## Nb₂RhPt₆ (space group No. 12)
DFT (r2SCAN) results
remark: metallic, and in good metals electrons carry most of the heat
Pugh's ductility index (B/G): 2.44
vl: 4.82 km s⁻¹
vt: 2.48 km s⁻¹
mean sound velocity vm: 2.78 km s⁻¹
Debye temperature (ΘD): 332 K
minimum lattice thermal conductivity: 0.88 W/mK

## LaIrP (space group No. 109), Ir-193 Moessbauer spectrometry
DFT (r2SCAN) results
chemical isomer shift of Ir relative to iridium metal: 0.62 mm/s

## EuCu(CO3)2 (space group C2/c)
r2SCAN+U results
electronic density of states at the Fermi level N(EF): 0.69 per eV per atom

## CuNiPt₂O₆ (space group No. 65)
r2SCAN+U results
electron effective mass me* along the a direction: 3.1 m_e
me* along b: 3.1 m_e
c-axis electron effective mass: 6.4 m_e

## ordered Cd₀.₇₅Zn₀.₂₅O (space group No. 65)
hybrid DFT (HSE06) results
calculated direct gap Eg^dir: 0.92 eV
calculated band gap in the presence of spin-orbit coupling: 0.91 eV
calculated direct band gap with SOC: 0.91 eV
expt.: Cd0.75Zn0.25O (alloy, Fm-3m): optical gap 2.8 eV

## LiZnP (space group No. 216)
DFT (r2SCAN) results
rigidity modulus: 57.2 GPa
Young's modulus E: 135 GPa
transverse contraction ratio: 0.18
mass per unit volume: 3.69 g/cm^3
incompressibility K: 70.0 GPa
AU: 0.04

## Ba₂ZnSb₂ (space group No. 36)
r2SCAN+rVV10 results
Sb 5p orbital occupancy per atom: 4.8
occupied Sb 5p band center relative to the valence band maximum: -1.60 eV

## DyRhGe2 (space group Immm)
DFT (r2SCAN) results
zz component of the Rh electric-field-gradient tensor in its principal axis system: -6.75 ×10²¹ V/m²
EFG asymmetry parameter η at the Rh site: 0.80

## LaNi₂RuB (space group No. 123)
DFT (r2SCAN) results
zz component of the B electric-field-gradient tensor in its principal axis system: -0.24 ×10²¹ V/m²
EFG asymmetry parameter η at the B site: 0.00
modulus of the boron nuclear quadrupole coupling e²Qq/h: 0.239 MHz
highest B NQR frequency: 0.120 MHz

## La₄Al (space group No. 87)
DFT (r2SCAN) results
ωp: 3.64 eV
rms electron group velocity at EF: 3.91 ×10⁵ m/s
resistivity–mean free path product (ρλ): 15.4 ×10⁻¹⁶ Ω m²
minimum plasma frequency: 3.25 eV
ħω_p (max): 4.31 eV
ρ × λ (best axis): 10.9 ×10⁻¹⁶ Ω m²

## Hf₃Pd₄Si₄ (space group No. 71)
DFT (r2SCAN) results
elastic stiffness C44: 90.8 GPa
elastic stiffness C55: 88.3 GPa
elastic stiffness C66: 110 GPa

## MnSn₂F₆ (space group No. 15)
r2SCAN+U results
elastic stiffness C46: -3.3 GPa

## Ti3S4 (space group P63/m)
DFT (r2SCAN) results
volume-specific absorption cross-section σ_abs/V of a small sphere in H₂O (400–700 nm): 25 μm²/μm³
volume-specific absorption cross-section σ_abs/V of a small sphere in H₂O (700–1350 nm): 10 μm²/μm³

## Sr₂Zn₅Ga (space group No. 63)
DFT (r2SCAN) results
volume-specific absorption cross-section σ_abs/V of a small sphere in H₂O (400–700 nm): 23 μm²/μm³
volume-specific absorption cross-section σ_abs/V of a small sphere in H₂O (700–1350 nm): 4.4 μm²/μm³

## C₁₄H₁₈N₄O₂S₂Si (space group No. 5)
r2SCAN + SOC results
VB spin splitting: 2 meV
conduction band spin-splitting energy: 0.00 meV

## Tl₄TeSe₄ (space group No. 12)
r2SCAN+rVV10 results
nearest-neighbour bond length d(Te–Se): 2.80 Å
nearest-neighbour bond length d(Tl–Se): 2.99 Å

## Pd4SnSb12 (space group Im-3)
r2SCAN+rVV10 results
Sb 5s orbital occupancy per atom: 1.8
occupied Sb 5s band center relative to the Fermi level: -9.52 eV
Sb 5p orbital occupancy per atom: 3.2
occupied Sb 5p band center relative to the Fermi level: -3.51 eV

## V₁₀Ga₆C (space group No. 162)
DFT (r2SCAN) results
rigidity modulus: 103 GPa
Young's modulus E: 256 GPa
transverse contraction ratio: 0.24
mass per unit volume: 6.91 g/cm^3
incompressibility K: 161 GPa
AU: 0.23

## La₅CuBi₃ (space group No. 193)
r2SCAN+rVV10 results
ωp: 2.27 eV
rms electron group velocity at EF: 2.76 ×10⁵ m/s
resistivity–mean free path product (ρλ): 29.3 ×10⁻¹⁶ Ω m²
minimum plasma frequency: 1.59 eV
ħω_p (max): 3.23 eV
ρ × λ (best axis): 15.7 ×10⁻¹⁶ Ω m²

## Cs₂V₄O₉ (space group No. 122)
r2SCAN+U results
nearest-neighbour bond length d(V–O): 1.63 Å
nearest-neighbour bond length d(Cs–O): 3.18 Å

## RbLi₄NbO₅ (space group No. 2)
r2SCAN shifted to the HSE06 gap results
direct absorption onset at α = 1 μm⁻¹: 5.64 eV
calculated offset of the absorption onset above the band gap: 0.07 eV
direct absorption onset at α = 10 μm⁻¹: 5.94 eV
589 nm absorption coefficient due to k-conserving transitions: 0.00 per μm
maximum theoretical PV efficiency for a 0.5-micrometer-thick absorber (direct absorption only): 0.0 %

## Ag₄Au₄Al (space group No. 139)
DFT (r2SCAN) results
K0: 127 GPa

## ZnTa₂O₆ (space group No. 150)
DFT (r2SCAN) results
⟨V_Bader⟩(Zn): 8.4 Å^3
⟨V_Bader⟩(Ta): 9.1 Å^3
⟨V_Bader⟩(O): 12.2 Å^3

## Mg₂Pd₃Au (space group No. 65)
DFT (r2SCAN) results
density of states at the Fermi energy including spin-orbit interaction: 0.25 per eV per atom